Computed values

According to LDA, pyrite-type osmium(IV) sulfide (Pa-3) has a formation energy of -0.59 eV/atom. Experimentally, it has a formation enthalpy of -145 kJ/mol (cubic, 298 K).
According to r²SCANh, rhombohedral TiF3 (R-3c) has a formation energy of -3.77 eV/atom. In experiments on it, the formation enthalpy is -1436.2 kJ/mol (298 K).
At the BLYP level, AlPd2 (Pnma) shows a formation energy of -0.82 eV/atom.
At the PET-MAD (a learned potential that was trained on r²SCAN), at its own relaxed structure and not DFT's level, antifluorite dimagnesium germanide (Fm-3m) shows a formation energy of -0.36 eV/atom. As measured, Mg2Ge (Fm-3m) has a formation enthalpy of -115.2 kJ/mol (cubic, 298 K).
According to SCAN, Ti5Ge3 (P63/mcm) has a formation energy of -0.78 eV/atom. Experimentally, it has a formation enthalpy of -558 kJ/mol (give or take 0.052, by the third law with an estimated entropy, at 298 K, by Knudsen effusion mass spectrometry).
According to r²SCAN, protonated trititanate (C2/m) has a formation energy of -2.69 eV/atom.
At the B3LYP level, rock-salt BaSe (Fm-3m) shows a formation energy of -2.40 eV/atom. When BaSe (Fm-3m) is measured, the formation enthalpy is -89 kcal/mol, or -1.93 eV/atom (298.15 K).
According to RPBE, millerite (NiS) (R3m) has a formation energy of -0.27 eV/atom. Measurements on it find a formation enthalpy of -82 kJ/mol (millerite, 298.15 K).
According to r²SCANh, strontium magnesium tetrafluoride (P21) has a formation energy of -4.06 eV/atom.
At the PBE0 level, trirutile-type nickel tantalate shows a formation energy of -2.67 eV/atom.
At the MS2 level, BaPdI4O12 (P1) shows a formation energy of -0.77 eV/atom.
At the SCAN level, ZnTmCsTe3 (Cmcm) shows a formation energy of -1.20 eV/atom.
At the r²SCAN+D4 level, alamosite (lead(II) metasilicate) shows a formation energy of -2.41 eV/atom. Measurements on it find a formation enthalpy of -273.83 kcal/mol (alamosite).
According to optB88-vdW, lithium perchlorate (Pnma) has a formation energy of -0.65 eV/atom. Experiment gives it a formation enthalpy of -381 kJ/mol (298.15 K, evaluated thermochemical table).
At the r²SCAN+D3 level, Be4Si2O9H2 (Cmc21) shows a formation energy of -2.69 eV/atom.
At the MACE-MPA-0 (a learned potential that was trained on PBE), at its own relaxed structure and not DFT's level, RhGe (Pnma) shows a formation energy of -0.57 eV/atom. In experiments on it, the formation enthalpy is -113.8 kJ/mol (direct synthesis calorimetry).
According to GGA-PBE, CsSbS2 (P21/c) has a formation energy of -0.74 eV/atom.
At the optB88-vdW level, alpha-molybdic anhydride shows a formation energy of -2.12 eV/atom. Experimentally, it has a formation enthalpy of -745.2 kJ/mol (molybdite, 298 K).
At the r²SCAN level, barium magnesium tetrafluoride (Cmc21) shows a formation energy of -4.02 eV/atom.
At the revPBE level, Ba4B11O20F (Cmc21) shows a formation energy of -2.57 eV/atom.
According to LAK, Zn2CaN2 (P-3m1) has a formation energy of -0.50 eV/atom.
According to revPBE, antimonic oxide (C2/c) has a formation energy of -1.02 eV/atom. Experimentally, it has a formation enthalpy of -971.9 kJ/mol, or -1.439 eV/atom (298 K, Barin thermochemical tables).
According to r²SCAN+D4, AlCl3 (C2/m) has a formation energy of -1.83 eV/atom. Experiment gives it a formation enthalpy of -704.3 kJ/mol (298.15 K, evaluated thermochemical table).
According to r²SCANh, L12 Rh3Nb has a formation energy of -0.66 eV/atom.